Task: estimate the EAM (force field) result for Ti<sub>3</sub>Al<sub>5</sub> (space group Pmmm) (-1.5% biaxial strain in the (001) plane).
Answer: volume 16.4 Å³ per atom

Task: estimate the GGA-PBEsol result for MnHg<sub>2</sub>S<sub>3</sub> (space group I-4m2) (+1% biaxial strain in the (100) plane).
Answer: volume 23.5 Å³ per atom

Task: estimate the PET-OMat-S (machine-learned potential) result for an isolated sheet of CdTiCl<sub>6</sub> (+0.8% biaxial strain in its plane).
Answer: energy relative to the unstrained cell 0.426 meV/atom and mean in-plane stress, positive in tension 0.180 N/m

Task: estimate the DFT-LDA result for In<sub>5</sub>P<sub>2</sub>As<sub>3</sub> (space group Imm2).
Answer: volume 26.5 Å³ per atom

Task: estimate the GGA-PBE result for zinc blende GaP (at 4 GPa).
Answer: theoretical smallest direct gap 1.967 eV
In experiments on GaP (F-43m) at ambient pressure, the smallest direct gap is 2.76 eV (300 K).

Q: What does r2SCAN meta-GGA give for ReO3-type FeF<sub>3</sub> (space group Pm-3m)?
A: The largest spin moment on one atom is 4.354 μB.
As measured, FeF3 (pyrochlore, Fd-3m) has an ordered moment of 3.32 μB (for Fe, neutron diffraction).

Q: What does r²SCAN+rVV10 give for W2TiSnS8 (space group P-6m2)?
A: The theoretical band gap is 0.00 eV.

Task: estimate the GGA-PBE result for TiNb<sub>5</sub>C<sub>5</sub> (space group Cm).
Answer: density 7.164 g/cm³, mean distance to the nearest neighbour 2.133 Å, lattice constant a 5.474 Å, lattice constant b 9.419 Å, lattice constant c 5.466 Å and β of the conventional cell 109.7 °

Q: What does PET-MAD-S 1.6+D3(BJ) (machine-learned potential) give for BeSc2P2S (space group P-6m2) (at 3 GPa)?
A: The volume is 20.1 Å³ per atom.

Task: estimate the PW91 result for AlF3 (space group Pm-3m) (started as R32).
Answer: theoretical band gap 7.48 eV
Experiment gives AlF3 (R-3c) a band gap of 11.0 eV (approximate value).

Q: What does RPBE give for ScZnTlC<sub>2</sub> (space group P-4m2) (at 5 GPa)?
A: The volume is 16.6 Å³ per atom.

Q: What does GGA-PBEsol give for Ba2TiSnO6 (space group Fm-3m) (+0.8% biaxial strain in the (001) plane)?
A: The theoretical smallest direct gap is 2.926 eV.

Q: What does HSE06@PBE give for rock salt NaH?
A: The theoretical band gap is 4.86 eV.

Q: What does MACE-MPA-0 (machine-learned potential) give for LiPdGa<sub>6</sub> (space group P4/mmm) (remark: doubtful: it relaxed to a cell whose proportions differ from the given one's by over 8%)?
A: The lowest optical phonon at the zone centre (negative if imaginary) is -52.87 cm⁻¹.

Task: estimate the PBE+D3(BJ) result for As<sub>3</sub>Sb (space group Pm) (at 2 GPa) (remark: without LO-TO splitting).
Answer: top optical phonon 211 cm⁻¹

Q: What does MACE-MPA-0 (machine-learned potential) give for IrPt (space group Cmmm)?
A: The energy of formation is 0.22 eV per atom.

Q: What does TPSS give for Pb2Si3C3Sn2 (space group R3m) (remark: doubtful: it includes the strain energy of another functional's geometry)?
A: The energy of formation is 0.28 eV per atom.

Task: estimate the GGA-PBE result for CaPd5 (space group P6/mmm) (-1.6% biaxial strain in the (0001) plane).
Answer: volume 18.3 Å³ per atom
When unstrained CaPd5 (P6/mmm) is measured, the volume is 16.15 Å³/atom (diffraction).

Task: estimate the r2SCAN meta-GGA result for MgSnGe<sub>2</sub>Sb<sub>4</sub> (space group Cm) (+1.5% uniaxial strain along [010]).
Answer: density of states within about 0.2 eV of the Fermi level 0.347 states/eV per atom and uniaxial stress, positive in tension 0.916 GPa

Task: estimate the GGA-PBE result for YAu<sub>2</sub>Si<sub>2</sub> (space group I4/mmm).
Answer: density of states within about 0.2 eV of the Fermi level 0.240 states/eV per atom

Task: estimate the GGA-PBEsol result for SrPbHfTiO<sub>6</sub> (space group Pm) (at 6 GPa).
Answer: volume 12.6 Å³ per atom

Q: What does GGA-PBEsol give for Ga<sub>3</sub>AlAs<sub>4</sub> (space group Cc)?
A: The energy of formation is -0.33 eV per atom.

Task: estimate the SevenNet-l3i5 (machine-learned potential) result for MoCrB<sub>4</sub> (space group P6/mmm).
Answer: volume 8.2 Å³ per atom

Task: estimate the r2SCAN meta-GGA result for Sr3ScCoO6 (space group R-3c).
Answer: largest spin moment on one atom 0.000 μB

Q: What does DFT-LDA give for TaSiC2 (space group P3m1) (+1.5% biaxial strain in the (0001) plane)?
A: The density of states within about 0.2 eV of the Fermi level is 0.502 states/eV per atom and the mean Fermi velocity is 3.329 10⁵ m/s.

Task: estimate the r²SCAN+rVV10 result for Ni<sub>2</sub>CuSn (space group F-43m) (at 6 GPa).
Answer: volume 12.5 Å³ per atom
In experiments on Ni2CuSn (Fm-3m) at ambient pressure, the volume is 13.05 Å³/atom (diffraction).

Task: estimate the GGA-PBEsol result for HfZrGe<sub>2</sub>O<sub>8</sub> (space group I-4).
Answer: mean electron mass 0.83 electron masses

Q: What does GGA-PBEsol give for an isolated sheet of TaWS<sub>4</sub>?
A: The work function is 5.87 eV.

Q: What does MACE-MPA-0 (machine-learned potential) give for NaBaCePO<sub>6</sub> (space group F-43m)?
A: The energy of formation is -2.63 eV per atom.

Q: What does PBE+D3(BJ) give for BiTaSe<sub>4</sub> (space group Cm)?
A: The density of states within about 0.2 eV of the Fermi level is 0.342 states/eV per atom.

Task: estimate the GFN1-xTB (tight binding) result for α-GaN (+1% biaxial strain in the (0001) plane).
Answer: volume 13.2 Å³ per atom
Experiment gives unstrained GaN (P63mc) a volume of 11.52 Å³/atom (diffraction).

Task: estimate the PBEsol+SOC result for Pb3C2Ge (space group P3m1) (at 3 GPa).
Answer: volume 20.9 Å³ per atom